Calculated properties

[vdW-DF2] SrCuP (strontium copper phosphide) (P63/mmc, #194): ΔE_f = -0.94 eV per atom
[PET-MAD-S 1.6 (machine-learned potential)] Li2O (Fm-3m), -2% biaxial strain in the (111) plane: lowest optical phonon frequency at Γ (imaginary shown as negative) = 448.7 cm⁻¹
[HSE06@PBE] Nb2O5 (Cmmm), -0.8% uniaxial strain along [100]: theoretical band gap = 3.44 eV; vs observed: unstrained Nb2O5 (phase not stated): band gap = 3.4 eV (approximate)
[DFT (PBE)] aluminum nitride (AlN) (F-43m, #216), +1.6% biaxial strain in the (001) plane: energy relative to the unstrained structure = 4.431 meV per atom, ⟨σ_∥⟩ (tension positive) = 4.065 GPa
[SevenNet-l3i5+D3(BJ) (machine-learned potential)] Al2PSb (R3m, #160), +3.6% shear strain between [1-100] and [11-20]: lowest optical phonon frequency at Γ (imaginary shown as negative) = 78.18 cm⁻¹
[PET-OMat-S (machine-learned potential)] Ti-Zn compound TiZn2 (P63/mmc, #194), -1.5% uniaxial strain along [11-20], other dimensions held: energy relative to the unstrained structure = 2.043 meV per atom, uniaxial stress σ (positive in tension) = -2.913 GPa
[DFT (PBE)] Cd2SSe (R-3m, #166): V/N = 22.1 Å³/atom
[PBE+D3(BJ)] BiSbSe2Te, 2D sheet: IP = 5.56 eV
[DFT (PBEsol)] PbSnNb2O6 (P4/mmm), +1.6% biaxial strain in the (100) plane (remark: doubtful): energy relative to the unstrained structure = 7.382 meV per atom
[DFT-LDA] Ag-In compound AgIn (C2/m, #12), +3% biaxial strain in the (001) plane, other dimensions held: density of states within about 0.2 eV of the Fermi energy = 0.330 states/eV per atom, average electron speed at the Fermi level = 11.81 10⁵ m/s, energy relative to the unstrained structure = 16.50 meV per atom, ⟨σ_∥⟩ (tension positive) = 4.065 GPa
[r2SCAN meta-GGA] wurtzite boron nitride: V/N = 5.9 Å³/atom; vs observed: BN (F-43m): volume = 5.91 Å³/atom (diffraction)
[MACE-MPA-0 (machine-learned potential)] Fe-Pt-Ni compound FePtNi6 (Pmm2, #25), -1% biaxial strain in the (001) plane: energy relative to the unstrained structure = 2.593 meV per atom, ⟨σ_∥⟩ (tension positive) = -3.597 GPa
[DFT (PBE)] MgZnO2 (magnesium zinc oxide) (R-3m, #166), +2.4% uniaxial strain along [0001]: static dielectric constant ε_0 = 20.0
[DFT-LDA] CdZn4Te5 (cadmium zinc telluride) (I-4m2, #119), -0.5% uniaxial strain along [001]: lattice constant a = 4.307 angstrom, c = 30.39 angstrom, density ρ = 5.960 g/cm³, mean nearest-neighbour (NN) spacing = 2.621 angstrom, minimum first-shell distance around Te = 2.603 angstrom, longest Te–X distance (X = first-shell neighbor) = 2.755 angstrom
[DFT (PBEsol)] cesium sodium bismuth chloride (Cs2NaBiCl6) (P4/mmm, #123), at 8 GPa: m_e* = 0.23 mₑ
[DFT (PBEsol)] Hf3Ni2Si3 (Cmcm), +2.4% biaxial strain in the (100) plane: lattice constant a = 3.735 angstrom, b = 9.967 angstrom, c = 13.12 angstrom, density ρ = 10.03 g/cm³, mean nearest-neighbour (NN) spacing = 2.451 angstrom, minimum first-shell distance around Hf = 2.699 angstrom; vs observed: Hf3Ni2Si3 (Cmcm): a = 3.831, b = 9.862, c = 13.003 Å (diffraction, on the paper's own axes); unstrained Hf3Ni2Si3 (orthorhombic, Cmcm): density = 9.97 g/cm³ (X-ray density, X-ray diffraction)
[DFT (PBEsol)] niobium phosphide (NbP) (I41md, #109), +1.5% biaxial strain in the (110) plane: V/N = 16.0 Å³/atom
[DFT (PBEsol)] indium (In) (Pm-3m, #221): density of states within about 0.2 eV of the Fermi energy = 0.525 states/eV per atom, average electron speed at the Fermi level = 13.82 10⁵ m/s
[DFT (PBEsol)] ZrHf3Si2Ge2 (Pm, #6): V/N = 17.3 Å³/atom
[BLYP] antimony trisulfide (Sb2S3), 2D sheet, -1.6% uniaxial strain along a shortest lattice vector: E_vac − E_CBM = 4.84 eV
[DFT (PBE)] Fe-Co-Pt-Ni compound Fe4Co2PtNi (C2/m, #12): net magnetization = 1.85 μB/atom
[DFT (PBE)] GeSb2Se4, 2D sheet (remark: doubtful): E_vac − E_CBM = 5.62 eV
[r2SCAN meta-GGA] HfTa2C3 (hafnium tantalum carbide) (I4/mmm, #139), +1.6% uniaxial strain along [100], other dimensions held: density of states within about 0.2 eV of the Fermi energy = 0.275 states/eV per atom
[PET-OMat-S (machine-learned potential)] Y-Ni-Al compound YNi2Al3 (P6/mmm, #191), -3% biaxial strain in the (11-20) plane: V/N = 15.3 Å³/atom